DFT results

PBE+D3 predicts that HgTlCl<sub>3</sub> (Pnma) (remark: D3 may have made this false) has a cell parameter a of 9.201 angstrom, a b lattice parameter of 4.342 angstrom and a cell length c of 14.141 angstrom. Experiment gives it a = 9.16, b = 4.355, c = 14.04 Å (powder X-ray diffraction, on the paper's own axes).
rVV10 predicts that perite (BiPbO<sub>2</sub>Cl) has an atomic volume of 20.2 Å^3/atom. As measured, it has a volume of 19.49 Å³/atom (diffraction).
vdW-DF2 gives orthorhombic strontium zirconate (Pnma) a theoretical min. direct gap of 3.73 eV.
PBE gives Ba<sub>3</sub>P<sub>3</sub>O<sub>10</sub>Cl (Pca2<sub>1</sub>) a cell parameter a of 14.463 angstrom, a b lattice parameter of 5.660 angstrom and a cell length c of 14.385 angstrom. Measurements on it find a = 14.277, b = 5.597, c = 14.159 Å (293 K, diffraction, on the paper's own axes).
HSE06 predicts that rutile ZnF2 (P42/mnm) has an ε<sub>s</sub> of 7.7.
optB88-vdW predicts that bcc potassium has a cell parameter a of 5.162 angstrom. In experiments on it, a = 5.225 Å.
PET-OMat (a learned potential that was trained on PBE), at its own relaxed structure and not DFT's predicts that ThSi<sub>2</sub> (thorium disilicide) (P6/mmm) has an atomic volume of 20.5 Å^3/atom. Experimentally, it has a volume of 20.38 Å³/atom (diffraction).
optB86b-vdW gives beryl (Be<sub>3</sub>Al<sub>2</sub>Si<sub>6</sub>O<sub>18</sub>) a formation energy from the elements of -2.95 eV per atom. As measured, it has a formation enthalpy of -9007 kJ/mol, or -3.2188 eV/atom (beryl, 298 K).